Computed values

* trigonal WSeTe (P$\bar{3}$m1), 2D sheet, 1L: DFT-LDA (remark: doubtful) ionisation energy 5.64 eV
* TaMoS2Se2 (Cm), sheet, 1 layer: PBE+D3(BJ) formation enthalpy -0.79 eV/atom
* GeBiSbSe4 (R3m), sheet, 1 layer: r2SCAN+rVV10 (remark: doubtful) E$_{vac}$ − E$_{CBM}$ 4.70 eV
* orthorhombic Ti$_{2}$Mo$_{5}$ (Fmmm), Ta atom occupying a Mo lattice site (next to 6 Mo and 2 Ti), with 5% tantalum: DFT (PBEsol) N(E) within ~0.4 eV of E$_{F}$ 0.908 states/eV per atom
* MoPI (P63mc), Te substituting for I, 1 in 8: DFT-LDA N(E) within ~0.4 eV of E$_{F}$ 0.320 states/eV per atom
* orthorhombic ordered Hf$_{0.5}$Ti$_{0.5}$Si(010) surface (Pmc2$_{1}$), thickness t = 15.4 Å: optB88-vdW WF 4.17 eV
* tetragonal BeO(001) surface (P4$_{2}$/mnm), thickness t = 9.4 Å: DFT (PBEsol) surface energy per unit area 1.91 J m-2
* ferroelectric NaNO$_{2}$(010) surface, thickness t = 5.5 Å: DFT (PBE) surface energy per unit area 0.29 J m-2
* tetragonal Rb$_{4}$HCl$_{3}$(110) surface (P4/mmm), thickness t = 6.5 Å: PET-MAD-S 1.6 (machine-learned potential) surface energy per unit area 0.13 J m-2
* tetragonal TiNbRu$_{2}$ (P4/mmm): DFT (PBEsol) N(E) within ~0.2 eV of E$_{F}$ 0.798 states/eV per atom, Fermi velocity averaged over the Fermi surface 3.388 10⁵ m/s
* Ga5AlP4As2 (P3m1), neutral Ga vacancy (site 2 of 5), 36-atom cell: DFT (PBEsol) calculated gap between the highest occupied and lowest unoccupied levels 0.000 eV
* tetragonal SnF$_{4}$ (I4/mmm): B3LYP calculated max. energy gap near E$_{F}$ 5.822 eV, calculated gap between the highest occupied and lowest unoccupied levels 5.822 eV
* Tl3Ag (Fm-3m): DFT (PBEsol) density 11.79 g/cm³, average nearest-neighbour interatomic distance 3.207 angstrom, a 7.407 angstrom, Tl–neighbour distance averaged over the 8 closest atoms 3.207 angstrom, Ag–neighbour distance averaged over the 8 closest atoms 3.207 angstrom
* triclinic MnZnO$_{2}$ (P1), neutral Zn vacancy (site 2 of 2), 32-atom simulation cell, with respect to the elemental phases: revPBE (remark: doubtful: it includes the strain energy of another functional's geometry) E$_{f}$ 2.47 eV
* trigonal PdNi$_{2}$(11$\bar{2}$0) surface (P$\bar{3}$m1), thickness t = 6.5 Å: DFT (PBEsol) surface energy per unit area 2.17 J m-2
* trigonal Hf$_{3}$ZrS$_{4}$Se$_{4}$ (P3m1), 2D sheet, 1L: PET-MAD-S 1.6 (machine-learned potential) (remark: doubtful: it includes the strain energy of another functional's geometry) formation enthalpy -1.67 eV/atom
* orthorhombic Au$_{2}$PbP$_{2}$ (Cmcm): DFT (PBEsol) a 3.244 angstrom, b 11.37 angstrom, c-axis lattice parameter 11.19 angstrom [measured: a = 3.236, b = 11.371, c = 11.218 Å (diffraction, on the paper's own axes)]
* tetragonal PbI$_{2}$(001) surface (P4$_{2}$/mnm), thickness t = 7.1 Å: DFT-LDA ionisation energy 5.86 eV
* cubic Si$_{4}$GeC$_{3}$ (P$\bar{4}$3m): DFT-LDA maximum zone-centre phonon frequency ω$_{max}$ of the modelled cell 668.9 cm^-1, mixing energy relative to SiGe and SiC in the F$\bar{4}$3m structure 397.6 meV atom⁻¹
* trigonal HfSnSe$_{4}$ (P$\bar{3}$m1), Cl atom occupying a Se lattice site (next to 3 Hf), 1-in-16 replacement: DFT-LDA (remark: doubtful: it includes the strain energy of another functional's geometry) energy of substitution -0.82 eV
* orthorhombic TiTaSi$_{4}$ (Amm2), neutral Si antisite on the Ti site, 30-atom supercell: DFT (PBE) N(E) within ~0.4 eV of E$_{F}$ 0.362 states/eV per atom
* orthorhombic Sb$_{2}$AsClBr$_{2}$ (Pmn2$_{1}$), 2D sheet, 2L: PBEsol+D3(BJ) (remark: doubtful: the cells may differ in a second way, such as a distortion that only some of them made, so their differences needn't come from the stated change) ionisation energy 5.44 eV
* monoclinic Y$_{2}$GeSiO$_{7}$ (Cm), Cl atom occupying an O lattice site (site 1 of 5), 1-in-21 replacement: MACE-MPA-0 (machine-learned potential) energy of substitution 3.41 eV
* zinc-blende AlAs (F$\bar{4}$3m), Ge atom occupying an As lattice site, 1-in-27 replacement: DFT-LDA (remark: doubtful: it includes the strain energy of another functional's geometry) energy of substitution 1.95 eV
* monoclinic TaSSe (P2$_{1}$/m), 2D sheet, 5L: PBE+D3(BJ) cleavage energy 0.57 J m-2
* InGaAl2O6 (Cm): DFT-LDA orientationally averaged effective hole mass (harmonic average) 3.056 m₀
* rhombohedral Pd$_{2}$AuCu$_{3}$Sn$_{6}$ (R3): WC (remark: doubtful: it includes the strain energy of another functional's geometry) mixing energy relative to AuCuSn$_{2}$ and PdCuSn$_{2}$ in the R3 structure -13.83 meV atom⁻¹
* cubic Sr$_{2}$HfSiO$_{6}$(110) surface (Fm$\bar{3}$m), thickness t = 8.2 Å: HSE06@PBE ionisation energy 6.35 eV
* ZrNBr, 2D sheet: HSE06@PBE ionisation energy 6.97 eV
* orthorhombic Ti$_{3}$CN$_{2}$(010) surface (Immm), thickness t = 4.2 Å: DFT (PBEsol) WF 3.01 eV
* tetragonal Fe (I4/mmm), Al at a substitutional site, 1-in-32 replacement: DFT (PBE) a 2.426 angstrom, c-axis lattice parameter 3.697 angstrom, average distance from the dopant site to its 12 nearest neighbors 2.538 angstrom, relative change in mean atomic volume 0.941 %
* trigonal Al$_{3}$N$_{2}$P (P3m1): DFT (PBE) N(E) within ~0.4 eV of E$_{F}$ 0.112 states/eV per atom, G$_{Hill}$ 60.43 GPa, polycrystalline Young's modulus (Hill) 156.0 GPa, elastic stiffness constant C$_{11}$ 197.5 GPa, elastic stiffness constant C$_{12}$ 61.84 GPa, elastic stiffness constant C$_{13}$ 81.04 GPa